{"formula": "LiCuSb", "sg": "P4/nmm", "xc": "r²SCAN", "energy of formation [eV per atom]": -0.3}
{"formula": "Ga2O2NCl5", "sg": "P-1", "xc": "r2SCAN+rVV10", "energy of formation [eV per atom]": -1.1}
{"formula": "AlCaB3O7", "sg": "#7", "xc": "r²SCAN", "electronic permittivity": 2.95, "lowest optical vibration at Γ [cm⁻¹]": 60, "highest vibration at Γ, with the longitudinal shift [cm⁻¹]": 1221}
{"formula": "zircon-type NbBO4", "xc": "r²SCAN", "electronic permittivity by r2SCAN": 5.47}
{"formula": "Ga2BaO4", "sg": "#4", "xc": "r²SCAN", "net moment [μB per atom]": 0.0}
{"formula": "ordered Mg0.8Zn0.2S", "sg": "#160", "xc": "HSE06", "calculated band gap [eV]": 3.9}
{"formula": "Nb5Ba2O9", "sg": "#123", "xc": "r2SCAN+rVV10", "volume [Å³ per atom]": 13, "observed": "volume = 13.29 Å³/atom (diffraction)"}
{"formula": "SnTh5O12", "sg": "#29", "xc": "G0W0 with the Wannier-Mott model (from r2SCAN)", "remark": "with the binding by the Wannier-Mott model", "energy of the lowest direct exciton by G0W0 and the Bethe-Salpeter equation [eV]": 4.32}
{"formula": "ZnCdHg2S4", "sg": "#31", "xc": "HSE06", "calculated least direct gap [eV]": 1.47}
{"formula": "Sn3La", "sg": "#63", "case": "spin-orbit: if heavy", "xc": "Eliashberg theory (on r2SCAN's linear response, with PBEsol's spin-orbit correction)", "coherence length without defects in r2SCAN, with any correction for spin-orbit coupling [nm]": 1620, "product of λ and the phonons' mean square energy in r2SCAN, with any correction for spin-orbit coupling [meV²]": 60}
{"formula": "PbCa3Te4", "sg": "#221", "xc": "r2SCAN+rVV10", "energy of formation [eV per atom]": -1.6}
{"formula": "TiZrZn2N4", "sg": "#7", "xc": "Meep, on r2SCAN with the gap of HSE06", "wire-grid extinction ratio at 248 nm [dB]": 39.6, "wire-grid transmittance at 248 nm [%]": 41}
{"formula": "RuZrTe", "sg": "#216", "case": "temperature: 300", "xc": "Boltzmann equation in r2SCAN+rVV10", "mean lattice thermal conductivity in r2SCAN with dispersion forces at 300 K [W/(m K)]": 19.4, "lattice thermal conductivity in its worst direction at 300 K by the Boltzmann equation in r2SCAN [W/(m K)]": 19.35, "ratio of the best direction's lattice thermal conductivity to the worst's at 300 K by the Boltzmann equation in r2SCAN": 1.00, "mean width of the phonons, as a share of their frequency, at 300 K by the Boltzmann equation in r2SCAN [%]": 0.33, "share of the lattice thermal conductivity that is tunnelling between modes at 300 K by the Boltzmann equation in r2SCAN [%]": 0.49}
{"formula": "Al6Ba3Si2O16", "sg": "#1", "xc": "HSE06", "calculated least direct gap [eV]": 5.90, "calculated band gap with spin-orbit coupling [eV]": 5.90}
{"formula": "HgGeF6", "sg": "#2", "xc": "r²SCAN", "density [g/cm³]": 6.65, "energy above competing phases [meV/atom]": 28, "cohesive energy [eV/atom]": 3.45}
{"formula": "HfB", "sg": "Cmcm", "case": "spin-orbit: if heavy", "xc": "the Boltzmann equation for a metal (on r2SCAN's electron-phonon coupling, with PBEsol's spin-orbit correction)", "phonon-limited resistivity at 300 K [μΩ cm]": 17.20, "phonon-limited resistivity at 300 K along the best direction in r2SCAN, with any correction for spin-orbit coupling [μΩ cm]": 10.18, "ratio of the highest to the lowest resistivity by direction in r2SCAN, with any correction for spin-orbit coupling": 2.97, "mean free path of electrons at 300 K in r2SCAN, with any correction for spin-orbit coupling [nm]": 7.0, "Drude lifetime of the electrons at 300 K in r2SCAN, with any correction for spin-orbit coupling [fs]": 10.9, "resistivity at 300 K of a square wire 8 nm wide in r2SCAN, with any correction for spin-orbit coupling [μΩ cm]": 15.0}